Computed values

SnZnS2 [P4mm] by rev-vdW-DF2 → volume 22.4 A^3/atom
ordered Hf0.5Zr0.5Se2 [C2/m] by PBE0@PBE (remark: doubtful: the step to a band edge, which was taken from another method's bands, may not hold here) → theoretical band gap E_g 1.49 eV
ZnO [P6_3mc] by HSE06@PBE → theoretical band gap E_g 2.36 eV; vs measured: ZnO (phase not stated): band gap = 3.2 eV (near room temperature)
AuSbBiCl [P3m1] by PBE+D3(BJ) → ρ 9.249 g/cm³, ⟨d_NN⟩ 2.653 Å, a 3.354 Å, unit cell dimension c 20.75 Å, average nearest-neighbor distance at the 4-coordinate Bi site 3.088 Å
Bi2RuFeO6 [R3], (0001) in-plane biaxial strain of +0.5% by DFT-PBEsol → volume 12.1 A^3/atom
PtAg3CuAl3 [P4mm] by DFT-PBE → volume 15.9 A^3/atom
Zr3SiC4 [P-43m] by SevenNet-l3i5 (machine-learned potential) (remark: without LO-TO splitting) → maximum zone-center phonon frequency (no LO-TO splitting) 734 cm^-1
Hf2Zr2N3 [R3m] by MACE-MPA-0 (machine-learned potential) → incompressibility 215 GPa
MoSeTe, sheet by DFT-HSE06 → theoretical minimum direct band gap 1.718 eV
Cs2MnS2 [Ibam] by DFT (LDA) (remark: doubtful) → hole effective mass (harmonic mean over directions) 1.877 m₀
IrPdSi2 [Pmc21] by DFT-r2SCAN (remark: doubtful: it includes the strain energy of another functional's geometry) → E_form -0.66 eV per atom
B5N2P3 [Imm2] by GFN1-xTB (tight binding) → incompressibility 220 GPa
α-Sn, (001) in-plane biaxial strain of +1.5% by PBEsol+SOC → D(E) averaged from about 0.2 eV below to about 0.2 eV above E_F 0.090 states/eV per atom
rocksalt SrSe [Fm-3m] by PBEsol+D3 → volume 29.3 A^3/atom; vs measured: volume = 30.23 Å³/atom (diffraction)
LiBaGaP2 [I-4m2], uniaxial [001] strain of +2% by GW (G₀W₀@PBE) → theoretical minimum direct band gap 1.196 eV
MnGeO3 [R3c] by RPBE → magnetic moment per atom 0.00 μB/atom
Au7In3Sn2Bi3 [P3m1] by DFT-r2SCAN (remark: doubtful: it includes the strain energy of another functional's geometry) → E_form -0.03 eV per atom
NiAs-type MoN, uniaxial [11-20] strain of +4.5% by DFT-PBE → volume 10.4 A^3/atom; vs measured: unstrained MoN (P63mc): volume = 10.01 Å³/atom (diffraction)
Ba3B2As4 [P212121] by SevenNet-l3i5+D3(BJ) (machine-learned potential) → volume 30.6 A^3/atom
CdZnSeTe [R3m], (10-10) in-plane biaxial strain of -2.4% by DFT-PBE → lowest ω_opt(Γ) (< 0 if imaginary) 58.21 cm^-1
CaTi2SnO6 [P4/mmm] by DFT-PBEsol (remark: without LO-TO splitting) → maximum zone-center phonon frequency (no LO-TO splitting) 768 cm^-1
AlN [P6_3/mmc], under 3 GPa pressure by r²SCAN+rVV10 → volume 13.9 A^3/atom; vs measured: AlN (P63mc) at ambient pressure: volume = 10.43 Å³/atom (diffraction)
Fe2AsBr [P-6m2], under 5 GPa pressure by DFT-PBEsol → volume 15.5 A^3/atom
AlNbO4 [P-4m2], at 10 GPa by GW (G₀W₀@PBEsol) → theoretical minimum direct band gap 3.712 eV
Ti4H5 [P-42m], (001) in-plane biaxial strain of -1.5% by DFT-PBE → volume 9.0 A^3/atom
Cd3S2Se [I4/mmm] by DFT-PBEsol → ρ 6.489 g/cm³, ⟨d_NN⟩ 2.680 Å, a 3.872 Å, unit cell dimension c 16.40 Å, average nearest-neighbor distance at the 6-coordinate Cd site 2.737 Å
GaBN2 [P3m1] by mBJ → hole effective mass (harmonic mean over directions) 0.797 m₀
Ru2PtAg [P3m1], +3% (0001) biaxial strain, out-of-plane dimension fixed by DFT-r2SCAN (remark: doubtful) → energy relative to the unstrained structure 43.62 meV per atom
HfO2 [P42/nmc], +2% biaxial strain in the (001) plane by PET-OMat-S (machine-learned potential) → energy relative to the unstrained structure 15.47 meV per atom, half-trace of the in-plane stress tensor (compression negative) 10.66 GPa
Ni2Si [Pnma], uniaxial [001] strain of -0.5% by DFT-PBEsol → maximum first-shell Ni–neighbour separation r_max 2.672 Å, average Poisson strain 0.178 %
Fe2PtNi [P2/m] by DFT-PBEsol → D(E) averaged from about 0.2 eV below to about 0.2 eV above E_F 0.889 states/eV per atom, mean carrier speed at the Fermi energy 3.102 10⁵ m/s, spin polarization P close to the Fermi level -56.21 %, maximum spin magnetic moment on a single atom 2.849 Bohr magnetons
alpha-BaSnP2O8, uniaxial [001] strain of +2.4% by DFT-PBEsol → volume 14.3 A^3/atom; vs measured: unstrained BaSnP2O8 (C2/m): volume = 14.13 Å³/atom (293 K, diffraction)